Calculated properties

* SrIn₅O₈ (#216): r2SCAN bulk modulus 134 GPa
* LaBi₅O₉ (110) surface (#8): r²SCAN+rVV10 surface energy per unit area 0.41 J m-2
* Cu₂GaAlSe₄ (#82): HSE06 computed band gap 1.79 eV [expt.: CuAl0.5Ga0.5Se2 (alloy): band gap = 2.21 eV (single crystal, 10 K, from A exciton series, wavelength-modulated reflectivity)]
* BaPt₃Si (#99): r2SCAN rigidity modulus 48 GPa, E-modulus 128 GPa
* Rb₃FeO₃ (#12): r2SCAN highest magnetic moment on any atom 3.52 μ_B, magnetic polarization J 0.00 T, energy gain of the FM state over the most stable alternative spin configuration -84 meV per magnetic atom
* double perovskite La₂MgPtO₆, temperature: 900, carriers: electrons, doping: 19: r2SCAN AMSET-calculated n-type mobility at 900 K along the axis with the second-highest mobility 0.0 cm² V⁻¹ s⁻¹, Fröhlich scattering fraction for electrons in the impurity-free crystal at 900 K 94 %, polar optical phonon scattering rate of electrons in the pure crystal at 900 K 1111.2 per ps, AMSET-calculated mobility at 900 K for an electron concentration of 10¹⁹ cm⁻³ 0.0 cm² V⁻¹ s⁻¹, electrical conductivity σ calculated with AMSET for 10¹⁹ cm⁻³ electron doping at 900 K 1 S/cm, maximum n-type power factor along the best axis at 900 K (AMSET) 2.7 μW/(cm K²)
* Cu₄TiTe₄ (112) surface (#121): r2SCAN surface energy per unit area 0.45 J m-2
* LiCdCl₃ (#62): HSE06 computed minimum vertical gap between the valence and conduction bands 4.62 eV
* BrF₃ (#36): HSE06+D3 computed band gap 4.30 eV
* Ag₂CdGeTe₄ (#121): r2SCAN crystal density 5.86 g/cm3, decomposition energy (negative if stable) 6 meV per atom, E_coh 2.68 eV per atom
* Ti6C3O2 (C2/m): phonons alone in r²SCAN, at 300 K electronic mean free path ℓ at T = 300 K 8.1 nm, phonon-limited electrical resistivity at 300 K 29.14 μΩ·cm
* Ra₂Mg(BO₃)₂ (#166): r2SCAN bulk modulus 89 GPa
* KSnSb (#186): HSE06 computed band gap 0.78 eV [expt.: optical gap = 0.54 eV (from a Tauc plot for an indirect gap, at an unstated temperature, by diffuse reflectance)]
* In₄SeS₅ (#59): HSE06 computed band gap 1.26 eV
* CaGeTe₂ (#166), temperature: 300: Boltzmann equation in r²SCAN mean phonon Γ/ω at 300 K (r2SCAN BTE) 26.40 %
* SrY₂O₂ (107) surface (#139): PBEsol surface energy per unit area 0.71 J m-2
* orthorhombic CuS (#63): r²SCAN+rVV10, from the optical spectrum intraband plasma energy ħω_p 3.46 eV [expt.: CuS (P63/mmc): plasma energy = 4.02 eV (nanostructure, Drude fit)]
* V₂ZnC MAX phase: phonons alone in r²SCAN, at 300 K electron MFP at 300 K from r²SCAN 5.6 nm
* Mg₂CdZnS₄ (#121): DD-RSH-CAM with spin-orbit coupling computed DD-RSH-CAM direct–fundamental gap difference E_g,dir − E_g 0.00 eV
* Ca5Ga6O14 (Cmc21): DD-RSH-CAM with spin-orbit coupling computed band gap 6.81 eV
* MgAg₅ (112̄0) surface (#189): r2SCAN surface energy per unit area 0.96 J m-2
* CdSiAsP (#9): r²SCAN+rVV10 cell volume per atom 22.3 Å^3/atom
* Cu₂InAlSe₂S₂ (#5): r2SCAN heat of formation -0.72 eV per atom
* Ce₆ScO₁₂ (213̄1) surface (#148): r2SCAN surface energy per unit area 0.81 J m-2
* MgCd4TeS4 (I-4): r²SCAN+rVV10 computed band gap 1.78 eV
* MgHg4Te5 (I-4), temperature: 300, grain: 20, mass of: Mg, mass: 200.6: Boltzmann equation in the hybrid HSE06, with Mg's mass set to 200.6 κ_l,avg (grain size 20 nm, T = 300 K, BTE/HSE06, mass of one species changed) 0.47 W/(m·K)
* LiSc₃O₄ (#139): r2SCAN minimum plasma energy over polarizations 3.74 eV, principal plasma energy ratio ħω_p,mid/ħω_p,max 1, solar absorption efficiency of a flat surface 27 %, daylight transmittance at a film thickness of 20 nm 54 %
* Ba₂CoTeO₆ (#12): HSE06 magnetization M 0.00 Bohr magnetons per atom
* LiSr3In (Cmcm): r²SCAN+rVV10 heat of formation -0.25 eV per atom
* B2 FeCo: r²SCAN+rVV10 heat of formation -0.22 eV per atom
* Zn4Se3S (I-42m), temperature: 300: r²SCAN+rVV10 r2SCAN-BTE phonon thermal conductivity at 300 K, maximised over all directions 18.36 W/(m·K), average lattice thermal conductivity κ_L at 300 K without isotope scattering (Boltzmann transport equation, r2SCAN) 18.24 W/(m·K), relative weight of four-phonon processes in the scattering of heat-conducting phonons at 300 K (r2SCAN Boltzmann transport) 15.5 %, phonon MFP at 50% of cumulative κ_L at 300 K from the Boltzmann transport equation with r2SCAN 300.7 nm, lattice thermal conductivity κ_a at 300 K from r2SCAN BTE calculations 17.08 W/(m·K), lattice contribution to the thermal conductivity along b at 300 K (Boltzmann transport, r2SCAN meta-GGA) 17.08 W/(m·K)
* Pa₃Te (#221): r2SCAN magnetization M 0.00 Bohr magnetons per atom